How well do first-principles methods describe C7H7N3OS (P-1)?

Volume. Calculations give 10.05 Å³/atom with r2SCAN+rVV10. Experiment gives 10.38 Å³/atom (100 K, diffraction).